* α-cristobalite SiO2 in P41212: PET-OMAD-S (machine-learned potential) volume per atom 15 Å^3/atom; vs expt.: volume = 14.27 Å³/atom (diffraction)
* MgTiO₃ in P4mm, at a pressure of 10 GPa: PET-OMAD-S (machine-learned potential) volume per atom 11 Å^3/atom; vs expt.: MgTiO3 (R-3) at ambient pressure: volume = 10.25 Å³/atom (diffraction)
* Ga₄PAs₃ in R3m, -3% strain applied along the [0001] axis: PET-OMAD-S (machine-learned potential) volume per atom 22 Å^3/atom
* MoNiSi₄ in R-3m, at a pressure of 2 GPa: GGA-PBEsol volume per atom 14 Å^3/atom
* La₂ZnTi₃O₁₀ in I-4m2, biaxially strained by +1.6% in the (110) plane: PET-OMAD-S (machine-learned potential) volume per atom 12 Å^3/atom
* GaAlCO in P3m1, at 5 GPa: RPBE volume per atom 12 Å^3/atom
* In₂GaAs₂Sb in P-3m1, biaxially strained by -1.6% in the (0001) plane: MACE-MPA-0 (machine-learned potential) volume per atom 23 Å^3/atom
* wurtzite CdTe, at a pressure of 1 GPa: PET-OMat-S (machine-learned potential) volume per atom 35 Å^3/atom; vs expt.: CdTe (F-43m) at ambient pressure: volume = 34.01 Å³/atom (diffraction)